Calculated properties

With HSE06, we obtain for InAuMg2S4 in I-42m (+3% biaxial strain in the (001) plane, other dimensions held) a calculated smallest direct gap of 2.061 eV, a hole mass (harmonic mean over directions) of 0.571 m_e, an energy relative to the unstrained cell of 16.33 meV/atom and a mean in-plane stress, positive in tension of 3.576 GPa.
With HSE06, we obtain for NiSiS2Se in C2/m (on the lattice of PdSiS2Se) a calculated smallest direct gap of 2.848 eV.
With HSE06+D3, we obtain for C22F14 in P21/c (-2% biaxial strain in the (010) plane) a calculated smallest direct gap of 1.199 eV, an energy relative to the unstrained cell of 0.631 meV/atom and a mean in-plane stress, positive in tension of -0.459 GPa. In experiments on C22F14 (P21/c), the band gap is 2.5 eV (film, 10 nm).
Calculations on SO2 in Aea2 (at 0.5 GPa) with DD-r²SCANH yield a calculated smallest direct gap of 7.678 eV.
With SCAN0, we obtain for InNaS2 in I-42d a calculated smallest direct gap of 3.971 eV.
With PBEsol, we obtain for VLi3S3Te in R3m a calculated smallest direct gap of 1.778 eV.
With r²SCAN+SOC, we obtain for C6H10Cl4N4Sn in P-1 (at 1.5 GPa) a calculated smallest direct gap of 1.755 eV.
With HSE06+D3, we obtain for C6H3Cl3 in C2/c (-1.6% biaxial strain in the (001) plane) a calculated smallest direct gap of 4.848 eV, an energy relative to the unstrained cell of 0.168 meV/atom and a mean in-plane stress, positive in tension of -0.259 GPa.